Computed values

* B2 NiTi: PBE average DOS within approximately ±0.2 eV of the Fermi level 1.428 states/eV per atom, mean Fermi velocity ⟨vF⟩ 3.329 10⁵ m/s
* Pb₃C₂Ge (P3m1, No. 156), +4.5% uniaxial strain along [0001]: PBEsol average DOS within approximately ±0.2 eV of the Fermi level 0.321 states/eV per atom, strain energy 8.280 meV/atom, stress along the uniaxial loading direction (positive for tension) 2.701 GPa
* iron(II) tantalate (P4₂/mnm, No. 136): PBE+U net magnetic moment μ 0.44 μB/atom
* YScInN3 (P3m1): r2SCAN (remark: without LO-TO splitting) highest-frequency Γ mode without LO–TO splitting 612 cm^-1
* SiO2 (I4/mmm), +1.5% biaxial strain in the (001) plane, other dimensions held: r2SCAN (remark: doubtful) directionally averaged hole effective mass (harmonic mean) 1.666 m_0
* Zr₄Co₇Ge₆ (Im-3m, No. 229), -0.5% uniaxial strain along [001]: LDA average DOS within approximately ±0.4 eV of the Fermi level 0.554 states/eV per atom
* Fe₃GaO₆ (R3, No. 146), +1% biaxial strain in the (0001) plane, other dimensions held: PBE largest on-site spin moment 3.803 μ_B, strain energy 2.483 meV/atom, average in-plane stress (tensile positive) 4.282 GPa
* sodium hexafluoroscandate (Fm-3m, No. 225), on the lattice of Na3AlF6: SCAN (remark: doubtful: a control may not isolate what it is meant to, or may not be quite as described) directionally averaged hole effective mass (harmonic mean) 3.029 m_0
* TiHfCN (P4/mmm, No. 123), -2.4% biaxial strain in the (100) plane: LAK average DOS within approximately ±0.2 eV of the Fermi level 0.271 states/eV per atom, mean Fermi velocity ⟨vF⟩ 7.173 10⁵ m/s
* antimony trioxide (Fd-3m, No. 227): LDA mean atomic volume 16.1 Å³ per atom [lab value: volume 17.34 Å³/atom (diffraction)]
* PtSn₄ (Ccce, No. 68): PBE ΔEf -0.28 eV atom⁻¹
* Li2GeWO6 (R-3), +3.6% biaxial strain in the (10-10) plane: HSE06@PBE theoretical band gap Eg 3.87 eV
* BaCaF₄ (R-3m, No. 166), +1.5% biaxial strain in the (11-20) plane, other dimensions held: HSE06@PBE theoretical lowest direct bandgap 8.706 eV
* WMoN₂ (P3m1, No. 156), P3m1 order with 12% unlike pairs: PET-OMat-S (machine-learned potential) ΔEf -0.37 eV atom⁻¹
* Ge5SiN8 (Pm), at 10 GPa: PBE maximum distance from Ge to its first-shell neighbors 1.868 Å, volume change -4.859 %
* gallium selenide (Fm-3m, No. 225): r2SCAN+rVV10 theoretical band gap Eg 0.00 eV [lab value: GaSe (phase not stated): band gap 2.13 eV (0 K)]
* monoclinic zinc tungstate: LDA theoretical lowest direct bandgap 2.763 eV
* Ca₂ZrTiO₆ (P4mm, No. 99): PBE electron band mass 0.78 m_0
* osbornite (titanium nitride), +0.5% uniaxial strain along [110]: PET-OMAD-S (machine-learned potential) strain energy 0.274 meV/atom, stress along the uniaxial loading direction (positive for tension) 1.893 GPa
* In₅Al₂PAs₆ (Imm2, No. 44): PBEsol (remark: doubtful: the gap is so narrow that the bands may be inverted) electron band mass 0.02 m_0
* gold (Fm-3m, No. 225): PBEsol polycrystalline shear wave velocity 1.116 km/s, elastic Debye temperature θD 147.0 K [lab value: transverse speed of sound 1.2 km/s (approximate), Debye temperature 165 K (fcc)]
* Mn₂FeCoNi₁₂ (Pmmm, No. 47): PET-OMat-S (machine-learned potential) (remark: without LO-TO splitting) highest-frequency Γ mode without LO–TO splitting 281 cm^-1
* Ta₂Ti₃CN₄ (Cm, No. 8): PBEsol mean atomic volume 10.2 Å³ per atom
* MgVPCl (P4/mmm): PBEsol largest on-site spin moment 2.496 μ_B
* Li6CdIn5 (P3m1), -2.4% biaxial strain in the (0001) plane: PBEsol lattice constant a 4.622 Å, unit-cell parameter c 11.74 Å, theoretical density 5.567 g/cm³, mean nearest-neighbour (NN) spacing 2.832 Å, shortest center-to-vertex distance in the Cd coordination polyhedron 2.818 Å, maximum distance from Cd to its first-shell neighbors 2.876 Å
* HfWSi₂ (P4/mmm, No. 123): PET-OMAD-S (machine-learned potential) B0 172 GPa
* HgSc2S4 (P-42m): r2SCAN theoretical lowest direct bandgap 2.018 eV
* SnSiO₄ (P2₁, No. 4): LAK (remark: doubtful) directionally averaged hole effective mass (harmonic mean) 5.545 m_0
* MgPtAgGa (F-43m, No. 216): PBEsol lattice constant a 6.333 Å, theoretical density 10.38 g/cm³, mean nearest-neighbour (NN) spacing 2.742 Å
* TaVC₂ (P-6m2, No. 187): PBEsol ΔEf -0.35 eV atom⁻¹
* MnSbSe₂I (C2/m, No. 12), spins ferromagnetic: HSE06 theoretical band gap Eg 1.56 eV
* Mg₄Hg₄S₅Se₃ (R3m, No. 160): PBEsol theoretical density 5.319 g/cm³, mean nearest-neighbour (NN) spacing 2.512 Å, lattice constant a 4.166 Å, unit-cell parameter c 80.83 Å, mean distance between the mercury site and the 4 closest atoms 2.569 Å